orthorhombic Ti3Nb2N5 in Immm, #71, (001) in-plane biaxial strain of +2%, no out-of-plane cell relaxation
functional: r2SCAN meta-GGA
calculated band gap: 0.00 eV

HfZrO4 in P-4m2, -0.8% uniaxial strain along [001]
functional: HSE06@PBE
calculated band gap: 6.22 eV

orthorhombic In5P4As in Imm2, #44
functional: PBE0
calculated band gap: 1.54 eV

monoclinic SnSiO4 in P2_1, #4, +3.6% axial strain in the [100] direction
functional: r2SCAN meta-GGA
calculated band gap: 3.07 eV

orthorhombic W2RuIrO8 in Cmm2, #35
functional: GGA-PBEsol
calculated band gap: 0.00 eV

2H-GaSb, -1% axial strain in the [11-20] direction
functional: GGA-PBE
remark: doubtful: so small a gap may close between the k-points
calculated band gap: 0.03 eV
lab value: GaSb (P63mc): band gap 0.84 eV (nanostructure, monochromated valence EELS onset)

GaBNP in P3m1
functional: GGA-PBEsol
calculated band gap: 0.44 eV

ScPbPBr2 in P-6m2
functional: GLLB-SC
calculated band gap: 2.74 eV